Relaxed structures from a DFT study of Gd on B's site in BP (F-43m)

They can include metastable forms and reference structures, such as a clean host or a free molecule. Learned potentials proposed many of the starting structures, and made any amorphous part.

A periodic cell (B26GdP27), relaxed in r2SCAN with forces of up to 0.26 eV/Å left:
54
Lattice="-6.8043 0 6.8043 0 6.8043 6.8043 -6.8043 6.8043 0" pbc="T T T"
Gd -6.822 6.822 0.783
P -3.401 3.404 3.35
P -5.673 5.675 3.372
P -7.933 7.937 3.377
B -2.271 2.276 4.496
B -4.531 4.532 4.495
B -6.802 6.805 4.521
P -5.688 3.404 5.606
P -7.943 5.666 5.638
P -3.402 5.689 5.604
P -10.205 7.925 5.606
P -5.663 7.946 5.637
P -7.919 10.209 5.607
B -4.512 2.3 6.655
B -2.293 4.511 6.654
B -6.794 4.539 6.77
B -9.071 6.815 6.771
B -4.534 6.798 6.77
B -6.81 9.074 6.77
P -7.932 3.408 7.89
P -10.201 5.674 7.89
P -5.668 5.672 7.905
P -7.937 7.941 7.904
P -3.403 7.935 7.891
P -10.206 10.209 7.871
P -5.67 10.204 7.889
P -11.931 8.484 8.332
P -8.476 11.934 8.329
B -9.065 4.542 9.041
B -4.545 4.549 9.049
B -6.803 6.807 9.041
B -9.06 9.065 9.047
B -4.539 9.068 9.041
B -6.814 2.337 9.1
B -11.281 6.791 9.092
B -2.327 6.819 9.098
B -6.788 11.28 9.092
P -7.933 5.676 10.172
P -10.169 7.934 10.201
P -5.672 7.937 10.173
P -7.927 10.171 10.201
P -12.481 10.251 10.207
P -10.244 12.485 10.206
B -6.792 4.546 11.316
B -9.07 6.817 11.305
B -4.541 6.796 11.313
B -11.333 9.082 11.327
B -6.814 9.071 11.309
B -9.076 11.335 11.326
P -7.978 7.975 12.372
P -12.439 12.449 12.392
P -10.203 10.209 12.457
B -9.073 9.077 13.563
B -11.334 11.337 13.563

A periodic cell (B26GdP27, charge +2), relaxed in r2SCAN with forces of up to 0.45 eV/Å left:
54
Lattice="-6.8043 0 6.8043 0 6.8043 6.8043 -6.8043 6.8043 0" pbc="T T T"
Gd -6.81 6.817 0.788
P -3.401 3.405 3.33
P -5.696 5.699 3.342
P -7.91 7.914 3.344
B -2.257 2.264 4.449
B -4.544 4.546 4.448
B -6.803 6.806 4.511
P -5.676 3.445 5.598
P -7.934 5.675 5.639
P -3.445 5.681 5.594
P -10.16 7.932 5.595
P -5.673 7.938 5.639
P -7.93 10.169 5.598
B -4.478 2.322 6.605
B -2.324 4.487 6.605
B -6.79 4.552 6.773
B -9.058 6.817 6.774
B -4.548 6.796 6.773
B -6.815 9.062 6.774
P -7.926 3.418 7.886
P -10.192 5.681 7.887
P -5.675 5.68 7.917
P -7.93 7.934 7.917
P -3.413 7.93 7.886
P -5.678 10.195 7.886
P -10.206 10.208 8.05
P -11.952 8.463 8.199
P -8.458 11.953 8.199
B -9.064 4.545 9.036
B -4.541 9.067 9.035
B -6.77 2.348 9.068
B -4.581 4.584 9.115
B -11.269 6.835 9.065
B -6.803 6.807 9.056
B -2.338 6.776 9.068
B -9.026 9.029 9.114
B -6.834 11.268 9.065
P -7.939 5.671 10.173
P -10.165 7.928 10.25
P -5.666 7.942 10.173
P -7.92 10.164 10.252
P -12.49 10.255 10.254
P -10.248 12.491 10.252
B -6.822 4.561 11.333
B -9.058 6.787 11.322
B -4.551 6.826 11.326
B -11.333 9.084 11.346
B -6.783 9.055 11.329
B -9.077 11.335 11.345
P -7.977 7.972 12.385
P -12.437 12.45 12.396
P -10.205 10.209 12.48
B -9.068 9.071 13.574
B -11.341 11.346 13.575

A periodic cell (B26GdP27, charge -2), relaxed in r2SCAN with forces of up to 0.32 eV/Å left:
54
Lattice="-6.8043 0 6.8043 0 6.8043 6.8043 -6.8043 6.8043 0" pbc="T T T"
Gd -6.172 6.193 0.161
B -2.336 0.052 2.334
B -0.054 2.342 2.334
P -3.422 3.422 3.378
P -5.712 5.712 3.362
P -7.977 7.979 3.396
B -4.488 0.077 4.533
B -9.055 4.534 4.527
B -0.079 4.495 4.543
B -4.566 4.568 4.508
B -6.834 6.835 4.527
B -4.536 9.056 4.53
B -2.301 2.301 4.563
P -5.692 3.426 5.646
P -3.425 5.691 5.65
P -7.951 5.692 5.653
P -10.229 7.97 5.684
P -5.693 7.952 5.653
P -7.97 10.232 5.687
B -4.527 2.346 6.806
B -2.345 4.525 6.81
B -6.822 4.559 6.804
B -9.079 6.834 6.805
B -4.558 6.824 6.804
B -6.835 9.079 6.806
P -7.953 3.41 7.925
P -10.2 5.693 7.883
P -5.688 5.688 7.931
P -7.946 7.949 7.928
P -3.407 7.955 7.925
P -10.237 10.234 7.915
P -5.695 10.203 7.88
P -12.359 8.232 8.121
P -8.216 12.369 8.106
B -9.092 4.55 9.061
B -4.561 4.559 9.079
B -11.323 6.849 9.089
B -6.815 6.816 9.089
B -9.086 9.086 9.061
B -4.551 9.096 9.056
B -6.85 11.328 9.086
P -7.95 5.677 10.201
P -10.194 7.926 10.196
P -5.675 7.952 10.197
P -12.528 10.226 10.224
P -7.924 10.195 10.191
P -10.219 12.522 10.216
B -9.075 6.819 11.336
B -6.818 9.075 11.334
P -11.947 11.95 11.88
P -7.891 7.889 12.437
P -10.124 10.128 12.448
B -9.013 9.017 13.597
B -11.203 11.205 13.576

A periodic cell (B26GdP27, charge -1, atomic moments summing to 0.4 μB), relaxed in r2SCAN with forces of up to 0.28 eV/Å left:
54
Lattice="-6.8043 0 6.8043 0 6.8043 6.8043 -6.8043 6.8043 0" pbc="T T T"
Gd -6.225 6.226 0.249
B -2.332 0.055 2.325
B -0.052 2.338 2.323
P -3.419 3.421 3.376
P -5.706 5.707 3.369
P -7.966 7.97 3.388
B -4.499 0.07 4.518
B -2.294 2.295 4.544
B -9.059 4.541 4.529
B -0.068 4.504 4.523
B -4.561 4.562 4.509
B -6.829 6.832 4.524
B -4.541 9.062 4.53
P -5.691 3.423 5.643
P -3.421 5.691 5.644
P -7.947 5.689 5.652
P -5.687 7.949 5.651
P -10.223 7.97 5.673
P -7.967 10.226 5.675
B -4.516 2.348 6.787
B -2.345 4.516 6.788
B -6.816 4.556 6.799
B -9.079 6.829 6.795
B -4.553 6.819 6.8
B -6.829 9.079 6.795
P -7.949 3.408 7.918
P -10.199 5.689 7.892
P -5.685 5.687 7.927
P -7.947 7.949 7.926
P -3.405 7.952 7.919
P -10.232 10.233 7.91
P -5.689 10.198 7.891
P -12.309 8.267 8.139
P -8.257 12.312 8.137
B -9.086 4.548 9.059
B -4.559 4.56 9.075
B -11.313 6.848 9.093
B -6.815 6.815 9.078
B -9.085 9.086 9.06
B -4.547 9.088 9.058
B -6.848 11.313 9.093
P -7.953 5.68 10.195
P -10.188 7.933 10.205
P -5.679 7.954 10.194
P -12.523 10.225 10.217
P -7.931 10.188 10.205
P -10.218 12.522 10.214
B -9.069 6.822 11.34
B -6.821 9.068 11.341
P -11.992 11.996 11.917
P -10.135 10.139 12.448
P -7.893 7.888 12.452
B -9.022 9.026 13.592
B -11.225 11.225 13.572

A periodic cell (B26GdP27, charge +1, atomic moments summing to 0.6 μB), relaxed in r2SCAN with forces of up to 0.36 eV/Å left:
54
Lattice="-6.8043 0 6.8043 0 6.8043 6.8043 -6.8043 6.8043 0" pbc="T T T"
Gd -6.815 6.824 0.792
P -3.399 3.406 3.349
P -5.683 5.687 3.367
P -7.922 7.929 3.372
B -2.265 2.273 4.485
B -4.536 4.539 4.483
B -6.801 6.807 4.525
P -5.683 3.422 5.609
P -7.937 5.672 5.646
P -3.419 5.687 5.606
P -10.185 7.928 5.608
P -5.666 7.943 5.647
P -7.922 10.194 5.61
B -4.496 2.311 6.643
B -2.307 4.501 6.643
B -6.793 4.544 6.779
B -9.066 6.816 6.779
B -4.537 6.799 6.779
B -6.811 9.071 6.779
P -7.929 3.412 7.896
P -10.197 5.679 7.897
P -5.671 5.678 7.914
P -7.933 7.938 7.914
P -3.405 7.935 7.898
P -10.205 10.21 7.95
P -5.673 10.202 7.896
P -11.946 8.469 8.273
P -8.461 11.95 8.272
B -9.064 4.544 9.046
B -4.539 9.07 9.046
B -6.793 2.341 9.096
B -4.559 4.564 9.082
B -11.277 6.812 9.089
B -6.802 6.807 9.054
B -2.33 6.8 9.095
B -9.045 9.051 9.081
B -6.808 11.278 9.09
P -7.935 5.675 10.179
P -10.165 7.932 10.23
P -5.669 7.94 10.179
P -7.924 10.168 10.232
P -12.482 10.254 10.236
P -10.246 12.487 10.234
B -6.804 4.555 11.329
B -9.062 6.805 11.319
B -4.545 6.811 11.324
B -11.332 9.082 11.342
B -6.799 9.063 11.324
B -9.075 11.336 11.342
P -7.974 7.971 12.387
P -12.436 12.451 12.399
P -10.204 10.209 12.474
B -9.069 9.074 13.574
B -11.337 11.343 13.575

A periodic cell (B63GdP64), relaxed in r2SCAN with forces of up to 0.13 eV/Å left:
128
Lattice="-9.0723 0 9.0723 0 9.0723 9.0723 -9.0723 9.0723 0" pbc="T T T"
B -2.256 2.26 0.009
B -4.519 4.519 0.002
Gd -8.645 8.559 0.511
B -4.548 2.278 2.273
B -6.814 4.551 2.27
B -4.554 6.819 2.268
B -2.356 0.042 2.352
B -0.025 2.372 2.352
P -3.412 3.415 3.404
P -5.683 5.685 3.401
P -7.963 7.967 3.422
P -10.212 10.225 3.416
B -4.545 0.011 4.543
B -6.809 2.278 4.532
B -2.28 2.282 4.544
B -4.547 4.549 4.536
B -0.009 4.544 4.54
B -6.813 6.815 4.534
B -9.082 4.511 4.572
B -11.353 6.808 4.554
B -9.09 9.092 4.555
B -4.52 9.084 4.564
B -6.808 11.356 4.552
P -5.68 3.415 5.67
P -7.949 5.678 5.673
P -3.412 5.681 5.67
P -10.218 7.943 5.681
P -5.676 7.95 5.674
P -12.482 10.215 5.673
P -7.941 10.22 5.681
P -10.213 12.483 5.674
B -6.731 0.033 6.718
B -0.027 6.733 6.712
B -9.074 2.252 6.832
B -4.538 2.282 6.802
B -11.338 4.529 6.819
B -2.279 4.541 6.803
B -6.811 4.552 6.805
B -13.604 6.807 6.806
B -9.078 6.813 6.811
B -4.548 6.811 6.807
B -11.347 9.082 6.809
B -6.81 9.079 6.811
B -2.254 9.078 6.826
B -9.082 11.347 6.809
B -4.527 11.34 6.818
B -6.808 13.604 6.803
P -7.941 3.419 7.939
P -10.21 5.675 7.945
P -5.676 5.677 7.943
P -12.476 7.944 7.939
P -7.943 7.945 7.944
P -3.414 7.946 7.936
P -14.741 10.222 7.936
P -10.213 10.214 7.943
P -5.671 10.211 7.944
P -12.482 12.483 7.942
P -7.942 12.474 7.938
P -10.212 14.741 7.933
B -2.357 6.734 9.042
B -6.733 2.366 9.054
B -9.074 4.548 9.081
B -4.545 4.54 9.074
B -11.345 6.812 9.076
B -6.81 6.811 9.077
B -13.605 9.093 9.065
B -9.078 9.079 9.076
B -4.543 9.075 9.082
B -11.347 11.347 9.073
B -6.81 11.344 9.077
B -9.09 13.601 9.065
P -10.216 3.421 10.214
P -12.485 5.681 10.207
P -7.941 5.68 10.213
P -10.211 7.945 10.21
P -5.678 7.942 10.213
P -14.743 7.969 10.189
P -12.475 10.219 10.213
P -7.943 10.212 10.21
P -3.414 10.219 10.212
P -14.708 12.52 10.2
P -10.218 12.474 10.213
P -5.678 12.482 10.208
P -12.518 14.707 10.191
P -7.963 14.734 10.191
P -16.761 10.6 10.467
P -10.655 16.677 10.553
B -11.352 4.553 11.343
B -6.805 4.551 11.348
B -9.079 6.811 11.343
B -4.545 6.81 11.345
B -11.345 9.079 11.343
B -6.809 9.079 11.343
B -9.077 11.345 11.343
B -13.604 11.354 11.348
B -11.353 13.602 11.347
B -15.828 9.136 11.401
B -9.123 15.808 11.423
P -10.213 5.678 12.477
P -7.942 7.943 12.473
P -12.483 7.951 12.477
P -14.708 10.222 12.522
P -10.21 10.212 12.48
P -5.676 10.213 12.477
P -17.025 12.526 12.522
P -12.471 12.471 12.49
P -7.948 12.482 12.479
P -10.219 14.696 12.531
P -14.744 14.75 12.481
P -12.52 17.035 12.521
B -11.35 6.812 13.604
B -6.808 6.81 13.606
B -9.073 9.076 13.608
B -11.336 11.336 13.63
B -13.608 13.611 13.615
P -10.217 7.945 14.735
P -7.942 10.218 14.738
P -17.026 14.707 14.704
P -14.706 17.028 14.708
P -12.461 10.198 14.768
P -14.736 12.476 14.755
P -10.197 12.457 14.773
P -12.474 14.739 14.756
P -16.747 16.75 16.618
P -10.185 10.183 17.05
P -12.46 12.463 17.031
P -14.708 14.707 17.012
B -15.827 15.829 18.095

A periodic cell (B63GdP64, charge +2), relaxed in r2SCAN with forces of up to 0.20 eV/Å left:
128
Lattice="-9.0723 0 9.0723 0 9.0723 9.0723 -9.0723 9.0723 0" pbc="T T T"
B -2.285 2.285 0.002
B -4.54 4.54 0.013
Gd -8.988 8.987 0.741
B -4.542 2.268 2.278
B -6.81 4.538 2.279
B -2.268 4.542 2.279
B -4.537 6.81 2.28
P -3.405 3.404 3.4
P -5.672 5.672 3.402
P -7.956 7.956 3.433
P -10.19 10.191 3.421
B -6.804 2.271 4.541
B -2.271 2.272 4.529
B -4.537 4.537 4.537
B -6.802 6.801 4.535
B -2.271 6.804 4.541
B -4.548 0.013 4.554
B -9.063 4.514 4.57
B -0.013 4.55 4.557
B -11.35 6.796 4.575
B -9.075 9.075 4.57
B -4.514 9.064 4.57
B -6.796 11.35 4.574
P -5.67 3.406 5.67
P -7.942 5.677 5.677
P -3.406 5.67 5.67
P -10.211 7.936 5.697
P -5.678 7.943 5.677
P -12.466 10.205 5.671
P -7.936 10.212 5.696
P -10.205 12.467 5.672
B -6.773 0.017 6.77
B -9.064 2.28 6.8
B -4.524 2.274 6.794
B -11.338 4.532 6.827
B -6.799 4.548 6.799
B -2.275 4.524 6.795
B -13.614 6.809 6.825
B -9.071 6.805 6.819
B -4.548 6.8 6.799
B -0.016 6.775 6.774
B -11.342 9.076 6.818
B -6.806 9.071 6.819
B -2.279 9.064 6.802
B -9.077 11.342 6.817
B -4.533 11.339 6.827
B -6.809 13.614 6.825
P -7.939 3.43 7.93
P -5.677 5.677 7.941
P -3.43 7.939 7.93
P -14.713 10.208 7.925
P -12.469 12.469 7.938
P -7.94 12.472 7.95
P -10.209 14.713 7.926
P -10.207 5.676 7.951
P -12.472 7.941 7.95
P -7.94 7.941 7.951
P -10.206 10.207 7.95
P -5.676 10.208 7.951
B -6.71 2.362 9.003
B -4.536 4.535 9.048
B -2.365 6.709 9.004
B -9.066 4.546 9.081
B -11.339 6.809 9.085
B -6.807 6.806 9.082
B -13.6 9.084 9.08
B -9.074 9.073 9.085
B -4.547 9.065 9.081
B -11.34 11.34 9.081
B -6.81 11.339 9.086
B -9.084 13.599 9.079
B -6.8 15.872 9.07
P -10.206 3.419 10.205
P -12.476 5.676 10.212
P -7.939 5.681 10.218
P -10.206 7.941 10.218
P -5.681 7.939 10.218
P -14.732 7.952 10.207
P -12.465 10.208 10.219
P -7.942 10.206 10.218
P -3.419 10.206 10.205
P -14.685 12.532 10.224
P -10.208 12.465 10.219
P -5.676 12.476 10.212
P -12.534 14.683 10.226
P -7.952 14.732 10.206
P -16.528 10.7 10.565
P -10.699 16.529 10.564
B -9.064 2.325 11.38
B -6.8 4.559 11.356
B -9.073 6.809 11.352
B -4.561 6.8 11.356
B -15.809 9.099 11.402
B -11.338 9.074 11.354
B -6.809 9.073 11.352
B -2.324 9.065 11.379
B -13.585 11.346 11.361
B -9.074 11.338 11.354
B -11.346 13.585 11.362
B -9.099 15.809 11.402
P -10.208 5.677 12.482
P -12.472 7.941 12.484
P -7.942 7.942 12.486
P -10.206 10.205 12.488
P -5.677 10.208 12.482
P -16.994 12.521 12.537
P -12.466 12.466 12.508
P -7.94 12.472 12.484
P -14.75 14.749 12.503
P -12.519 16.993 12.536
P -14.687 10.224 12.551
P -10.224 14.687 12.551
B -6.813 6.812 13.625
B -9.073 9.073 13.618
B -11.332 11.331 13.634
B -13.609 13.61 13.628
P -10.212 7.938 14.744
P -7.938 10.212 14.743
P -17.014 14.73 14.745
P -14.727 17.013 14.742
P -12.475 10.202 14.764
P -14.736 12.482 14.776
P -10.202 12.476 14.763
P -12.482 14.736 14.777
P -10.268 10.27 16.95
P -16.917 16.92 16.861
P -12.487 12.487 17.035
P -14.737 14.736 17.035

A periodic cell (B63GdP64, charge +1, atomic moments summing to 0.7 μB), relaxed in r2SCAN with forces of up to 0.23 eV/Å left:
128
Lattice="-9.0723 0 9.0723 0 9.0723 9.0723 -9.0723 9.0723 0" pbc="T T T"
B -2.26 2.266 0.014
B -4.509 4.513 0.011
B -4.547 2.285 2.282
B -6.804 4.55 2.281
B -2.277 4.555 2.277
B -4.547 6.816 2.271
B -2.351 0.074 2.363
P -3.41 3.421 3.412
P -5.678 5.688 3.408
P -7.964 7.961 3.421
P -10.209 10.239 3.433
B -4.537 0.033 4.549
B -6.805 2.286 4.539
B -0.011 4.546 4.541
B -4.543 4.554 4.543
B -6.814 6.816 4.54
B -4.539 9.082 4.547
B -6.81 11.349 4.548
B -2.277 2.295 4.556
B -9.075 4.51 4.58
B -11.35 6.807 4.567
B -9.089 9.091 4.557
P -5.675 3.421 5.676
P -7.947 5.68 5.68
P -3.41 5.689 5.676
P -10.214 7.946 5.689
P -5.68 7.951 5.677
P -12.475 10.225 5.684
P -7.942 10.218 5.685
P -10.21 12.493 5.684
B -6.719 0.075 6.731
B -9.072 2.263 6.829
B -4.53 2.296 6.809
B -11.335 4.53 6.825
B -6.81 4.555 6.809
B -2.276 4.558 6.809
B -13.594 6.808 6.811
B -9.077 6.815 6.817
B -4.549 6.815 6.811
B -11.344 9.087 6.814
B -6.811 9.081 6.816
B -2.282 9.084 6.804
B -4.532 11.339 6.818
B -9.081 11.35 6.813
B -6.804 13.599 6.806
P -7.941 3.423 7.943
P -5.678 5.682 7.947
P -12.47 7.947 7.945
P -7.943 7.947 7.949
P -3.42 7.955 7.94
P -14.725 10.24 7.948
P -10.21 10.216 7.949
P -5.674 10.212 7.949
P -12.473 12.493 7.948
P -7.939 12.472 7.943
P -10.208 5.678 7.951
P -10.204 14.747 7.953
B -6.745 2.361 9.065
B -4.544 4.547 9.074
B -9.074 4.55 9.085
B -11.342 6.814 9.082
B -6.81 6.816 9.083
B -2.335 6.772 9.061
B -13.603 9.092 9.07
B -9.077 9.082 9.082
B -4.544 9.081 9.088
B -6.808 11.347 9.083
B -11.345 11.35 9.078
B -9.084 13.6 9.075
Gd -8.775 17.489 9.404
P -10.216 3.424 10.218
P -12.479 5.68 10.211
P -7.942 5.684 10.217
P -10.209 7.947 10.215
P -5.68 7.948 10.217
P -14.739 7.962 10.195
P -12.474 10.217 10.216
P -7.942 10.214 10.216
P -3.418 10.227 10.218
P -14.713 12.518 10.215
P -10.215 12.471 10.219
P -5.674 12.482 10.213
P -12.517 14.713 10.215
P -7.957 14.725 10.202
P -16.861 10.501 10.366
P -10.703 16.646 10.661
B -9.077 6.816 11.349
B -11.343 9.082 11.347
B -13.611 11.348 11.349
B -9.092 2.359 11.41
B -6.807 4.554 11.352
B -4.552 6.817 11.355
B -15.871 9.118 11.359
B -6.809 9.084 11.351
B -9.075 11.346 11.35
B -11.353 13.597 11.355
B -9.111 15.808 11.437
P -10.212 5.682 12.48
P -7.941 7.948 12.479
P -12.483 7.951 12.478
P -14.734 10.21 12.499
P -10.209 10.212 12.484
P -5.676 10.219 12.483
P -17.016 12.517 12.516
P -12.479 12.467 12.494
P -7.945 12.483 12.484
P -14.745 14.749 12.487
P -10.223 14.683 12.548
P -12.522 17.028 12.536
B -11.348 6.815 13.609
B -6.804 6.817 13.608
B -9.071 9.081 13.615
B -11.34 11.339 13.627
B -13.61 13.613 13.621
P -10.219 7.954 14.738
P -12.482 10.203 14.749
P -7.94 10.227 14.74
P -17.016 14.713 14.713
P -14.695 17.029 14.71
P -14.738 12.469 14.753
P -10.202 12.458 14.773
P -12.47 14.735 14.763
B -9.094 6.771 15.82
P -16.59 16.67 16.545
P -10.224 10.2 17.011
P -12.461 12.46 17.03
P -14.689 14.688 17.01
B -15.799 15.815 18.119

A periodic cell (B26GdP27, charge +2), relaxed in r2SCAN with forces of up to 0.47 eV/Å left:
54
Lattice="-6.8043 0 6.8043 0 6.8043 6.8043 -6.8043 6.8043 0" pbc="T T T"
B -6.795 4.58 2.22
B -2.277 4.447 2.253
B -4.465 6.642 2.323
B -6.818 9.043 2.306
P -3.426 3.338 3.391
P -5.676 5.632 3.422
P -7.961 7.892 3.399
B -4.561 4.458 4.534
B -2.309 6.592 4.486
B -6.811 6.785 4.536
B -9.097 9.03 4.539
B -6.846 11.28 4.519
B -4.585 9.103 4.568
P -5.716 3.369 5.683
P -3.451 5.598 5.667
P -7.954 5.655 5.654
P -10.224 7.889 5.672
P -5.695 7.925 5.661
P -7.966 10.172 5.655
Gd -6.691 0.759 6.644
B -6.829 4.517 6.797
B -2.261 4.527 6.785
B -9.077 6.779 6.809
B -4.562 6.78 6.783
B -11.287 9.081 6.837
B -6.822 9.059 6.796
B -2.352 9.062 6.778
B -4.559 11.321 6.822
P -7.931 3.341 7.899
P -10.175 5.612 7.923
P -5.692 5.652 7.915
P -7.948 7.925 7.918
P -3.44 7.907 7.92
P -5.694 10.194 7.926
P -10.177 10.261 7.92
P -8.007 12.468 7.93
P -11.987 8.201 8.453
B -6.836 6.772 9.05
B -9.034 9.121 9.027
B -4.556 4.542 9.067
B -2.309 6.789 9.074
B -4.571 9.046 9.061
P -7.941 5.588 10.143
P -7.931 10.296 10.125
P -5.713 7.903 10.179
P -10.159 8.059 10.246
P -12.504 10.222 10.203
P -10.237 12.488 10.193
B -6.884 9.102 11.224
B -4.575 6.765 11.336
B -9.096 11.354 11.324
P -8.507 8.246 11.92
P -12.448 12.319 12.374
P -10.247 10.25 12.481

A periodic cell (B26GdP27, charge +2), relaxed in r2SCAN with forces of up to 0.28 eV/Å left:
54
Lattice="-6.8043 0 6.8043 0 6.8043 6.8043 -6.8043 6.8043 0" pbc="T T T"
B -4.564 6.794 2.238
B -2.262 0.048 2.3
B -4.486 2.284 2.263
B -6.699 4.503 2.303
P -3.364 3.42 3.402
P -5.647 5.68 3.415
P -7.91 7.952 3.411
B -4.46 0.064 4.488
B -6.679 2.322 4.48
B -4.496 4.544 4.54
B -6.798 6.8 4.544
B -9.048 9.095 4.546
B -4.55 9.067 4.533
B -9.075 4.541 4.565
P -5.632 3.422 5.67
P -7.93 5.674 5.67
P -3.401 5.694 5.694
P -5.667 7.938 5.666
P -10.178 7.959 5.667
P -7.906 10.208 5.695
Gd -0.638 6.429 6.583
B -4.562 2.231 6.792
B -9.066 2.309 6.83
B -11.305 4.535 6.835
B -6.793 4.54 6.798
B -9.063 6.806 6.802
B -4.538 6.811 6.816
B -6.788 9.065 6.819
B -9.135 11.256 6.859
P -7.915 3.419 7.94
P -10.192 5.681 7.939
P -5.667 5.669 7.932
P -12.491 7.936 7.92
P -7.933 7.934 7.931
P -3.38 7.929 7.918
P -10.287 10.127 7.938
P -5.642 10.19 7.924
P -8.312 12.019 8.478
B -6.799 2.266 9.065
B -4.558 4.52 9.075
B -9.054 4.552 9.079
B -6.783 6.819 9.064
B -9.1 9.034 9.06
P -7.911 5.698 10.194
P -10.273 7.92 10.152
P -5.624 7.947 10.156
P -12.495 10.187 10.189
P -7.974 10.18 10.212
P -10.214 12.462 10.202
B -9.109 6.854 11.271
B -13.563 11.344 11.324
P -8.204 8.38 12.073
P -12.194 12.356 12.265
P -10.228 10.198 12.484

A periodic cell (B26GdP27, charge +2), relaxed in HSE06 with forces of up to 0.12 eV/Å left:
54
Lattice="-6.8043 0 6.8043 0 6.8043 6.8043 -6.8043 6.8043 0" pbc="T T T"
Gd -6.807 6.814 0.821
P -3.401 3.404 3.326
P -5.699 5.702 3.34
P -7.907 7.912 3.343
B -2.257 2.264 4.445
B -4.546 4.546 4.444
B -6.803 6.807 4.515
P -5.677 3.449 5.594
P -7.933 5.675 5.641
P -3.451 5.682 5.591
P -10.156 7.932 5.591
P -5.672 7.938 5.641
P -7.929 10.165 5.595
B -4.471 2.33 6.603
B -2.332 4.48 6.603
B -6.792 4.55 6.777
B -9.059 6.816 6.776
B -4.546 6.798 6.777
B -6.814 9.063 6.777
P -7.929 3.417 7.885
P -10.194 5.68 7.886
P -5.676 5.681 7.914
P -7.93 7.932 7.914
P -3.412 7.933 7.886
P -5.676 10.196 7.885
P -10.205 10.209 8.056
P -11.939 8.477 8.2
P -8.471 11.941 8.2
B -9.063 4.546 9.035
B -4.543 9.067 9.035
B -6.769 2.349 9.066
B -4.581 4.585 9.115
B -11.268 6.838 9.063
B -6.803 6.807 9.057
B -2.339 6.775 9.066
B -9.025 9.028 9.114
B -6.837 11.266 9.063
P -7.938 5.671 10.173
P -10.166 7.927 10.249
P -5.667 7.941 10.173
P -7.921 10.166 10.251
P -12.489 10.254 10.253
P -10.245 12.49 10.25
B -6.822 4.559 11.332
B -9.059 6.786 11.322
B -4.548 6.827 11.325
B -11.334 9.082 11.346
B -6.784 9.056 11.329
B -9.076 11.335 11.347
P -7.975 7.967 12.385
P -12.437 12.452 12.391
P -10.205 10.208 12.48
B -9.067 9.07 13.571
B -11.342 11.346 13.572

A periodic cell (B26GdP27, charge +1, net moment 1 μB), relaxed in HSE06 with forces of up to 0.11 eV/Å left:
54
Lattice="-6.8043 0 6.8043 0 6.8043 6.8043 -6.8043 6.8043 0" pbc="T T T"
Gd -6.81 6.817 0.812
P -3.4 3.405 3.348
P -5.684 5.689 3.369
P -7.92 7.927 3.372
B -2.264 2.272 4.483
B -4.537 4.539 4.482
B -6.802 6.807 4.528
P -5.683 3.425 5.609
P -7.938 5.671 5.647
P -3.423 5.688 5.606
P -10.182 7.928 5.607
P -5.666 7.944 5.646
P -7.921 10.191 5.61
B -4.494 2.312 6.644
B -2.308 4.5 6.643
B -6.793 4.545 6.781
B -9.065 6.815 6.781
B -4.539 6.8 6.781
B -6.81 9.07 6.781
P -7.93 3.413 7.895
P -10.197 5.678 7.896
P -5.671 5.677 7.914
P -7.933 7.938 7.914
P -3.406 7.936 7.896
P -10.205 10.21 7.942
P -5.672 10.202 7.895
P -11.936 8.48 8.282
P -8.471 11.94 8.281
B -9.064 4.544 9.046
B -4.539 9.07 9.045
B -6.793 2.342 9.095
B -4.557 4.563 9.079
B -11.274 6.813 9.09
B -6.802 6.808 9.054
B -2.331 6.801 9.094
B -9.047 9.053 9.078
B -6.809 11.275 9.091
P -7.934 5.674 10.177
P -10.164 7.932 10.23
P -5.669 7.94 10.177
P -7.925 10.166 10.231
P -12.483 10.255 10.234
P -10.246 12.487 10.232
B -6.806 4.554 11.328
B -9.064 6.801 11.319
B -4.543 6.813 11.323
B -11.333 9.082 11.34
B -6.798 9.064 11.324
B -9.075 11.337 11.34
P -7.977 7.972 12.382
P -12.436 12.451 12.393
P -10.203 10.209 12.472
B -9.069 9.075 13.573
B -11.337 11.343 13.573

A periodic cell (B26GdP27), relaxed in HSE06 with forces of up to 0.12 eV/Å left:
54
Lattice="-6.8043 0 6.8043 0 6.8043 6.8043 -6.8043 6.8043 0" pbc="T T T"
Gd -6.815 6.818 0.795
P -3.401 3.405 3.351
P -5.674 5.677 3.375
P -7.932 7.937 3.379
B -2.27 2.277 4.498
B -4.532 4.534 4.496
B -6.802 6.807 4.523
P -5.689 3.406 5.605
P -7.942 5.667 5.639
P -3.404 5.691 5.604
P -10.203 7.923 5.606
P -5.663 7.946 5.639
P -7.917 10.209 5.607
B -4.513 2.298 6.655
B -2.291 4.513 6.655
B -6.796 4.539 6.773
B -9.072 6.814 6.773
B -4.534 6.799 6.773
B -6.81 9.075 6.773
P -7.934 3.407 7.89
P -10.203 5.675 7.891
P -5.668 5.673 7.903
P -7.937 7.94 7.902
P -3.403 7.938 7.892
P -10.206 10.209 7.851
P -5.671 10.206 7.89
P -11.925 8.492 8.342
P -8.484 11.927 8.341
B -9.066 4.543 9.04
B -4.542 4.545 9.041
B -6.803 6.807 9.04
B -9.064 9.068 9.04
B -4.54 9.07 9.04
B -6.814 2.337 9.1
B -11.279 6.793 9.095
B -2.329 6.819 9.099
B -6.79 11.278 9.096
P -7.933 5.675 10.172
P -10.164 7.932 10.201
P -5.672 7.937 10.171
P -7.927 10.166 10.202
P -12.482 10.253 10.206
P -10.247 12.484 10.205
B -6.792 4.547 11.314
B -9.068 6.816 11.307
B -4.54 6.797 11.31
B -11.335 9.079 11.323
B -6.813 9.069 11.31
B -9.074 11.337 11.323
P -7.976 7.973 12.373
P -12.436 12.448 12.384
P -10.204 10.208 12.453
B -9.074 9.077 13.56
B -11.334 11.338 13.561
